DFT results

TbVO₄ in I4₁/amd | PBE | formation energy -3.0 eV per atom
BaMgF₄ in Cmc2₁ | r²SCANh | elastic constant C33 103 GPa | elastic constant C44 25.7 GPa | elastic constant C66 33.4 GPa
B2 TmCd | LAK | longitudinal speed of sound 3.41 km/s | transverse speed of sound 1.90 km/s | Debye temperature 207 K
ilmenite NiTiO₃ | r²SCAN+rVV10 (remark: without LO-TO splitting) | highest zone-center phonon 700 cm⁻¹; vs observed: highest zone-centre phonon 705 cm⁻¹ (powder, Raman spectroscopy)
fcc Pb | OFR2 | volume 30 Å³ per atom; vs observed: volume 30.33 Å³/atom (diffraction)
delta-YH₂ | rVV10 | volume 12 Å³ per atom; vs observed: volume 11.71 Å³/atom (diffraction)
rock-salt MgS in Fm-3m, on the r2SCAN structure | HSE06 (remark: on the structure from r²SCAN) | electronic permittivity 4.95; vs observed: electronic permittivity 5.1 (rock salt)
Na2MnGe2Se6 in I4/mcm | rVV10 | volume 27 Å³ per atom; vs observed: volume 26.19 Å³/atom (153 K, diffraction)
LiCrGe2O6 in P21/c | PBE+U | elastic constant C33 155 GPa | elastic constant C44 55.7 GPa | elastic constant C66 64.2 GPa
rock-salt AgF in Fm3̄m | BEEF-vdW | lattice constant a 5.101 Å; vs observed: a = 4.93 Å (NaCl type)
Ti5Si3 in P63/mcm | r²SCAN | spin moment of Ti 0.00 μB
CuAl2-type Zr₂Ni | r²SCAN+rVV10 | cohesive energy 5.93 eV per atom
B1 RbI | PBE+D3 | formation energy -1.5 eV per atom; vs observed: formation enthalpy -328 kJ/mol (298 K)
alpha-Sr₃(PO₄)₂ | HSE06+D3 | theoretical least direct gap 7.82 eV
inverse spinel CuFe₂O₄ in Imma | r²SCAN+D3 (remark: D3 may have made this false) | volume 10 Å³ per atom
hexagonal GeO₂ | PET-OMat (a learned potential that was trained on PBE), at its own relaxed structure and not DFT's | formation energy -1.6 eV per atom; vs observed: formation enthalpy -550 kJ/mol (298 K, thermochemical tables)
ErPO4 in I41/amd | r²SCAN0 | lattice constant a 6.804 Å | lattice constant c 5.945 Å; vs observed: a = 6.851, c = 5.997 Å (xenotime, single crystal, single-crystal X-ray diffraction)
KTaO3 in Pm-3m | RPBE | longitudinal speed of sound 7.06 km/s | transverse speed of sound 4.20 km/s | Debye temperature 581 K; vs observed: Debye temperature 594 K (cubic perovskite, from elastic constants)
Cs₂Hg₃S₄ in Ibam | LAK | theoretical least direct gap 2.36 eV; vs observed: optical gap 2.8 eV (roughly, at an unstated temperature)
Rb₂AgVS₄ in Fddd, geometry: r2SCAN-rVV10 | r²SCANh | theoretical least direct gap 2.35 eV
KTP-type RbTiO(PO₄) | HSEsol | theoretical least direct gap 4.93 eV; vs observed: optical gap 3.22 eV (along c, polarized transmission)
CrF2 in P21/c | vdW-DF2 | formation energy -2.6 eV per atom; vs observed: formation enthalpy -778 kJ/mol (298 K)
cubic HgTe in F4̄3m | LDA | bulk modulus 47 GPa; vs observed: bulk modulus 42.3 GPa (zincblende)
LaRu₄P₁₂ in Im3̄ | rev-vdW-DF2 | volume 16 Å³ per atom